First-principles data

V5Pd in C2/m was studied in MEAM (force field) (remark: doubtful: it relaxed to a cell whose proportions differ from the given one's by over 8%), where its volume per atom equals 14.1 Å³ per atom.
Na2S2Sr in No. 164 was studied in SevenNet-0 (machine-learned potential), where its volume per atom equals 25.2 Å³ per atom.
Within PET-OMat-S (machine-learned potential), ordered Ru2Si0.5Ge0.5 in No. 31 is found to have a volume per atom of 13.6 Å³ per atom.
Within LAK, Ag3KS3SeZr in No. 160 is found to have a volume per atom of 29.2 Å³ per atom.
Within r2SCAN+D3(BJ), C3HfTaV in No. 107 is found to have a volume per atom of 10.8 Å³ per atom.
In the lab, CuGaO2 (R-3m) shows a volume of 11.32 Å³/atom (diffraction). delafossite CuGaO2 in R-3m was studied in r2SCAN+D4, where its volume per atom equals 10.8 Å³ per atom.
Measurements on GeS (Pnma) find a volume of 20.48 Å³/atom (diffraction). GeS (germanium monosulfide) in No. 156 was studied in r2SCAN+rVV10 (remark: doubtful: it relaxed to a cell whose proportions differ from the given one's by over 8%), where its volume per atom equals 23.7 Å³ per atom.
Within DFT (r2SCAN), In4GeS3 in Pmmn is found to have a volume per atom of 26.0 Å³ per atom.
AlAs4BGa2 in No. 160 was studied in hybrid DFT (HSE06), where its volume per atom equals 20.6 Å³ per atom.
Within DFT (PBEsol), CoMn4Te6 in No. 148 is found to have a volume per atom of 20.2 Å³ per atom.
Within DFT (r2SCAN), Au2Cu8Ge in No. 12 is found to have a volume per atom of 13.6 Å³ per atom.
Within DFT (PBEsol), CuNi3RhTa in No. 160 is found to have a volume per atom of 12.0 Å³ per atom.
Within SCAN, NiPtSi4 in No. 123 is found to have a volume per atom of 14.3 Å³ per atom.
IrPdCo2Si2 in P4mm was studied in DFT (r2SCAN), where its volume per atom equals 12.4 Å³ per atom.
AsGe2Hg2P3 in No. 5 was studied in hybrid DFT (HSE06), where its volume per atom equals 23.0 Å³ per atom.
BaCuSF in P4/nmm was studied in DFT (r2SCAN), where its volume per atom equals 19.0 Å³ per atom.
AuGaZr in No. 216 was studied in MACE-MPA-0 (machine-learned potential), where its volume per atom equals 21.0 Å³ per atom.
Al2AsGa3P3Sb in No. 5 was studied in DFT (PBEsol), where its volume per atom equals 22.3 Å³ per atom.
LuPd2Sc in No. 71 was studied in HSE12s, where its volume per atom equals 19.3 Å³ per atom.
MoSnW in No. 139 was studied in SevenNet-l3i5 (machine-learned potential), where its volume per atom equals 19.2 Å³ per atom.
CsK2I3 in P-3m1 was studied in MACE-MPA-0 (machine-learned potential), where its volume per atom equals 50.1 Å³ per atom.
AgBiOS in No. 129 was studied in SevenNet-l3i5+D3(BJ) (machine-learned potential), where its volume per atom equals 17.5 Å³ per atom.
BaBr2H4O2 in No. 15 was studied in MACE-MPA-0+D3(BJ) (machine-learned potential), where its volume per atom equals 16.1 Å³ per atom.
Hg2Zn3SeS3Te in Pm was studied in DFT (PBEsol), where its volume per atom equals 24.0 Å³ per atom.
Mn2NiReSi4Y2 in No. 82 was studied in SevenNet-l3i5 (machine-learned potential), where its volume per atom equals 16.1 Å³ per atom.
Within DFT (PBEsol), As2Ga2In3PSb2 in No. 5 (remark: doubtful: it relaxed to a cell whose proportions differ from the given one's by over 8%) is found to have a volume per atom of 27.8 Å³ per atom.
Within hybrid DFT (HSE06), In4Si in P-1 is found to have a volume per atom of 25.2 Å³ per atom.
Ni5PdSe5Te3 in No. 8 was studied in DFT (r2SCAN), where its volume per atom equals 19.6 Å³ per atom.
NbMo5 in C2/m was studied in DFT (PBEsol), where its volume per atom equals 15.6 Å³ per atom.
Mn3RhTe8 in No. 166 was studied in rVV10, where its volume per atom equals 27.1 Å³ per atom.
AgCu6 in No. 71 was studied in EAM (force field), where its volume per atom equals 12.7 Å³ per atom.
Ga3Mg4Pt2 in No. 12 was studied in r2SCAN+D3(BJ)-ATM, where its volume per atom equals 17.5 Å³ per atom.